Computed values

| Formula | Space group | Case | observed | Functional | Remark | Result |
|---|---|---|---|---|---|---|
| IrCu2 | I4/mmm | - | - | PBE | - | density 13.61 g/cm^3; nearest-neighbor distance averaged over all atoms 2.601 angstrom; unit-cell parameter a 2.654 angstrom; unit-cell edge length c 11.07 angstrom; average distance from the Ir site to its 12 nearest neighbors 2.658 angstrom |
| CuZr | Cm | -1.5% biaxial strain in the (010) plane | - | PBE | - | theoretical bandgap energy 0.0 eV |
| GeS | - | two-dimensional (2D) nanosheet, biaxial strain ε∥ = +0.5% | - | PBE | doubtful: it relaxed to a cell whose proportions differ from the given one's by over 8%; without LO-TO splitting | maximum zone-center phonon frequency (no LO-TO splitting) 337 cm⁻¹ |
| In4NPAs2 | P1 | P1 configuration, 58% heteroatomic pairs | - | r2SCAN | - | volume 24 Å3/atom |
| TaW2 | I4/mmm | - | - | EAM (force field) | - | volume 16 Å3/atom |
| Ge3N4 | I-43d | ε_biax = +0.75% in the (111) plane | - | PBEsol | - | hole effective mass (harmonic mean over directions) 1.462 m_0; E_strained − E_unstrained 1.597 meV atom⁻¹; average in-plane stress (tensile positive) 3.231 GPa |
| ordered Si0.5Ge0.5 | R-3m | +1% (0001) biaxial strain, out-of-plane dimension fixed | Si0.5Ge0.5 (diamond-type random alloy, Fd-3m): highest zone-centre phonon 490 cm⁻¹ (film, 300 K, Raman scattering) | GFN1-xTB (tight binding) | without LO-TO splitting | maximum zone-center phonon frequency (no LO-TO splitting) 379 cm⁻¹ |
| Y2Sc4AlN7 | Imm2 | - | - | PBE | - | unit-cell parameter a 3.233 angstrom; length of lattice vector b 4.634 angstrom; unit-cell edge length c 22.69 angstrom; density 4.715 g/cm^3; nearest-neighbor distance averaged over all atoms 2.240 angstrom; shortest center-to-vertex distance in the N coordination polyhedron 2.140 angstrom |